DFT results

Cs<sub>2</sub>TiBr<sub>4</sub>Cl<sub>2</sub> (I4/mmm, No. 139) | DFT-r2SCAN | total (electronic + ionic) dielectric constant: 6.6
ordered AlP<sub>0.6</sub>As<sub>0.4</sub> (I-4m2, No. 119) | DFT-PBEsol | total (electronic + ionic) dielectric constant: 10.9
GaVO4 (F-43m) | DFT-r2SCAN | total (electronic + ionic) dielectric constant: 4.7
NaCl-type strontium oxide | AM05 | total (electronic + ionic) dielectric constant: 20.5 [experimental value: static permittivity 13]
YGa<sub>3</sub>N<sub>4</sub> (Pmm2, No. 25) | DFT-PBEsol | total (electronic + ionic) dielectric constant: 12.3
SrGeTeO<sub>6</sub> (P312, No. 149) | DFT-PBEsol | total (electronic + ionic) dielectric constant: 9.8
Rb2NbSeCl5 (I4mm), at 6 GPa | r2SCAN+D3(BJ) | total (electronic + ionic) dielectric constant: 7.2
SrZnCdF<sub>6</sub> (P312, No. 149) | DFT-r2SCAN | total (electronic + ionic) dielectric constant: 8.2
Ba<sub>2</sub>H<sub>3</sub>Cl (P-3m1, No. 164) | DFT (LDA) | total (electronic + ionic) dielectric constant: 10.9
YGaF6 (R-3), on the lattice of InGaF6 | DFT-PBEsol | total (electronic + ionic) dielectric constant: 7.5
ordered Mg<sub>0.5</sub>Cd<sub>0.5</sub>Te (Cm, No. 8) | DFT-PBEsol | total (electronic + ionic) dielectric constant: 9.5
LiAgIn<sub>2</sub>Te<sub>4</sub> (I-4, No. 82) | DFT-r2SCAN (remark: doubtful) | total (electronic + ionic) dielectric constant: 10.3
SrIn2O4 (Pnma), -1% biaxial strain in the (010) plane | DFT-r2SCAN | total (electronic + ionic) dielectric constant: 12.9 [experimental value: unstrained SrIn2O4 (Pnma): static permittivity 12.3 (polycrystal, 96.5% dense, microwave dielectric measurement)]
Mg<sub>4</sub>TeO<sub>7</sub> (R3, No. 146) | DFT-PBEsol | total (electronic + ionic) dielectric constant: 14.4
Ba<sub>2</sub>Sb<sub>2</sub>O<sub>7</sub> (C2/m, No. 12) | DFT-PBEsol | total (electronic + ionic) dielectric constant: 20.1
HgGaAlSe<sub>4</sub> (I-4, No. 82) | DFT-PBEsol | total (electronic + ionic) dielectric constant: 12.3
CsRb<sub>2</sub>WO<sub>3</sub>F<sub>3</sub> (R3, No. 146) | DFT-r2SCAN | total (electronic + ionic) dielectric constant: 7.2
CaHgO<sub>2</sub> (P6<sub>3</sub>/mmc, No. 194) | DFT-PBEsol | total (electronic + ionic) dielectric constant: 7.9
KNa<sub>4</sub>CuO<sub>2</sub>Se (P4/mmm, No. 123), +1.5% uniaxial strain parallel to [001] | DFT-r2SCAN | total (electronic + ionic) dielectric constant: 7.7
Zn<sub>2</sub>CdSe<sub>2</sub>Te (Cmc2<sub>1</sub>, No. 36) | DFT-r2SCAN | total (electronic + ionic) dielectric constant: 10.1
ordered K<sub>0.5</sub>Rb<sub>1.5</sub>AgSb (Pm, No. 6) | DFT-r2SCAN | total (electronic + ionic) dielectric constant: 10.5
MgCd4SSe4 (Imm2) | DFT-r2SCAN | total (electronic + ionic) dielectric constant: 9.1
BiSb<sub>3</sub>O<sub>8</sub> (C2, No. 5), +3% (001) biaxial strain, out-of-plane dimension fixed | DFT-r2SCAN | total (electronic + ionic) dielectric constant: 23.0
ordered Sc<sub>0.625</sub>In<sub>0.375</sub>N (Immm, No. 71) | DFT-PBEsol (remark: doubtful) | total (electronic + ionic) dielectric constant: 48.5
AgScI<sub>4</sub> (I-4, No. 82), external pressure of 3 GPa | r2SCAN+D3(BJ)-ATM | total (electronic + ionic) dielectric constant: 6.3
MgYScHfO<sub>6</sub> (R3, No. 146) | DFT-PBEsol | total (electronic + ionic) dielectric constant: 16.8
BeMg<sub>3</sub>S<sub>3</sub>Se (R3m, No. 160) | DFT-PBEsol | total (electronic + ionic) dielectric constant: 8.1
LaLuY<sub>2</sub>O<sub>6</sub> (Pm, No. 6) | DFT-PBEsol | total (electronic + ionic) dielectric constant: 20.7
rubidium hydrosulfide (P2<sub>1</sub>/m, No. 11), +0.75% isotropic strain within the (010) plane | r2SCAN+D3(BJ)-ATM | total (electronic + ionic) dielectric constant: 5.7
ZnAlSbTe (R3m, No. 160) | DFT-r2SCAN | total (electronic + ionic) dielectric constant: 11.2
pyrite-type GeN<sub>2</sub> (Pa-3, No. 205), external pressure of 20 GPa | DFT-r2SCAN | total (electronic + ionic) dielectric constant: 12.9
ordered Ge<sub>0.25</sub>Si<sub>0.75</sub>C (P-4m2, No. 115), -3% uniaxial strain parallel to [001] | DFT-r2SCAN | total (electronic + ionic) dielectric constant: 10.0